First-principles data

At the PBEsol level, NaO₂Cl (#15) (-0.5% strain applied along the [001] axis) (remark: without LO-TO splitting) shows an ω_max(Γ) of 836 cm⁻¹.
According to r²SCAN+rVV10, Sn₂ZnO₂Cl₂ (#12) (remark: without LO-TO splitting) has an ω_max(Γ) of 496 cm⁻¹.
At the r²SCAN level, HgZn₃TeSe₃ (#6) (remark: without LO-TO splitting) shows an ω_max(Γ) of 215 cm⁻¹.
At the PBEsol level, In₃GaP₂Sb₂ (#12) (remark: without LO-TO splitting) shows an ω_max(Γ) of 222 cm⁻¹.
At the PBEsol level, LuLi₂GaS₄ (#82) (remark: without LO-TO splitting) shows an ω_max(Γ) of 365 cm⁻¹.
According to HSE06, Pb₄CGe₃ (#115) (remark: without LO-TO splitting) has an ω_max(Γ) of 405 cm⁻¹.
At the PET-OMat-S (machine-learned potential) level, LiYTe₂ (#141) (remark: without LO-TO splitting) shows an ω_max(Γ) of 159 cm⁻¹.
According to PET-OMAD-S (machine-learned potential), Pb₃Zn₃Se₅Te (#156) (remark: without LO-TO splitting) has an ω_max(Γ) of 210 cm⁻¹.
According to PBEsol, NaGaTe₂ (#140) (remark: without LO-TO splitting) has an ω_max(Γ) of 226 cm⁻¹.
In experiments on VS2 (P-3m1), the highest zone-centre phonon is 390 cm⁻¹ (powder, 5 K, far-infrared absorption in a CsI pellet). According to HSE06+D3(BJ), vanadium disulfide (VS₂) (#186) (remark: not the ground state; doubtful; without LO-TO splitting) has an ω_max(Γ) of 505 cm⁻¹.
According to PBEsol, MgAg₂SiTe₄ (#121) (remark: without LO-TO splitting) has an ω_max(Γ) of 347 cm⁻¹.
At the PBEsol level, Co2Zn2Ge (P-3m1) (-2.4% uniaxial strain along [11-20], other dimensions held) (remark: without LO-TO splitting) shows an ω_max(Γ) of 321 cm⁻¹.
According to PET-MAD-S 1.6 (machine-learned potential), In₃GaTeS₃ (#6) (remark: without LO-TO splitting) has an ω_max(Γ) of 335 cm⁻¹.
According to HSE06, WAl5 (R32) (+2.4% uniaxial strain along [1-100]) (remark: without LO-TO splitting) has an ω_max(Γ) of 411 cm⁻¹.
Experimentally, unstrained ZnSe (zinc blende, F-43m) has a highest zone-centre phonon of 205 cm⁻¹ (powder, 300 K, Raman scattering). According to Stillinger-Weber (force field), zinc(II) selenide (ZnSe) (#160) (under biaxial strain of -1% in the (0001) plane) (remark: without LO-TO splitting) has an ω_max(Γ) of 342 cm⁻¹.
At the r²SCAN level, Mg2Si2PSbAs2 (C2) (-1.5% biaxial strain in the (001) plane) (remark: without LO-TO splitting) shows an ω_max(Γ) of 465 cm⁻¹.